First-principles data

compound & space group & system & measured & theory & remark & result \\
\hline
Sn2SiGe & P2/c, no. 13 & 2 + 2 superlattice & - & PET-OMAD-S (machine-learned potential) & - & incompressibility 50 GPa \\
Pb4MnFeSe4Te2 & P3m1 & 1 + 1 superlattice & - & DFT-HSE06 & - & calculated electronic band gap 0.00 eV \\
ScGaS3 & - & 2D form, two layers, parallel, S over Ga & - & DFT (LDA) & - & adhesion energy between the two layers 0.234 J m⁻² \\
Hf2CoP & P21/m, no. 11 & - & - & WC & - & density of states N(E) averaged over approximately EF ± 0.4 eV 0.743 states/eV per atom \\
CdCl2 & - & 2D form, two layers, parallel, Cl over Cd & - & HSE03 & - & calculated smallest valence-to-conduction band gap at the same k-point 4.928 eV \\
YBiSc2O6 & P-6m2 & 2 + 2 superlattice & - & MACE-MPA-0 (machine-learned potential) & - & cell volume per atom 14.4 Å3/atom \\
MoWN2 & P3m1, no. 156 & 2 + 2 superlattice & - & PET-OMat-S (machine-learned potential) & - & cell volume per atom 10.2 Å3/atom \\
Co2PdPtNi2 & P3m1 & 2 + 2 superlattice & - & DFT-PBEsol & - & ρ_calc 12.22 g/cm^3; mean nearest-neighbor separation 2.476 angstrom; a 2.607 angstrom; lattice parameter c 24.77 angstrom; mean nearest-neighbour (NN) distance of platinum for a coordination number of 12 2.623 angstrom; mean nearest-neighbour (NN) distance of palladium for a coordination number of 12 2.613 angstrom \\
SnSSe & - & 2D form, two layers, parallel, S over S & - & HSE03 & - & calculated electronic band gap 1.30 eV \\
TiPtSe2Te2 & P3m1, no. 156 & 1 + 1 superlattice & - & DFT-PBEsol & doubtful & density of states N(E) averaged over approximately EF ± 0.4 eV 0.391 states/eV per atom \\
GaAlAsP & Pmm2 & 1 + 1 superlattice & - & DFT-PBE & - & average electron effective mass 0.31 m_e \\
CdBr2 & - & sheet, two layers, parallel, Br over a deeper Br & - & r2SCAN+D3(BJ) & - & IP 7.58 eV \\
vacancy-ordered double perovskite Cs2SnBr6 & - & - & - & HSE06@PBE & - & calculated electronic band gap 2.46 eV \\
GeBiSbSe4 & - & 2D form & - & DFT-HSE06 & - & calculated smallest valence-to-conduction band gap at the same k-point 0.670 eV \\
hcp Nb & - & - & Nb (Im-3m): volume = 18.07 Å³/atom (diffraction) & DFT-PBE & - & cell volume per atom 18.6 Å3/atom \\
ScSbTe3 & - & sheet, two layers, turned 180°, Te over Sb & - & DFT (LDA) & doubtful & IP 3.55 eV \\
InAlO3 & Cm, no. 8 & - & - & SevenNet-0 (machine-learned potential) & - & G_VRH 32.11 GPa; VRH-averaged elastic modulus E 90.04 GPa; highest Γ-point phonon frequency of the simulation cell 736.1 cm^-1; ν (Hill average) 0.402; polycrystalline longitudinal elastic wave velocity vl 6.058 km/s; S-wave velocity of the polycrystalline material 2.450 km/s \\
Mo2S2TeSe & R3m & 1 + 1 superlattice & - & PET-OMat-S+D3(BJ) (machine-learned potential) & - & incompressibility 58 GPa \\
SiSSe & - & sheet, two layers, parallel, Se over Se & - & HSE06@PBE & doubtful & IP 6.37 eV \\
HfFeNi & P-4m2, no. 115 & 2 + 2 superlattice & - & DFT (LDA) & - & net spin moment 0.47 Bohr magnetons per atom \\
Cd2MgZnSeTe3 & Pm, no. 6 & 1 + 1 superlattice & - & PET-OMat-S (machine-learned potential) & - & incompressibility 38 GPa \\
Sr2TiSnO6 & Fm-3m & 1 + 1 superlattice & - & DFT-PBE & - & ρ_calc 5.581 g/cm^3; mean nearest-neighbor separation 2.149 angstrom; a 8.047 angstrom; mean nearest-neighbour (NN) distance of titanium for a coordination number of 6 1.963 angstrom; mean nearest-neighbour (NN) distance of tin for a coordination number of 6 2.060 angstrom \\
MoNi3 & Pmmn, no. 59 & - & - & DFT-PBE & - & density of states N(E) averaged over approximately EF ± 0.4 eV 0.838 states/eV per atom \\
Hf3Zr3O2 & P321 & 1 + 1 superlattice & - & DFT-PBEsol & - & formation energy from the elements -1.48 eV atom⁻¹ \\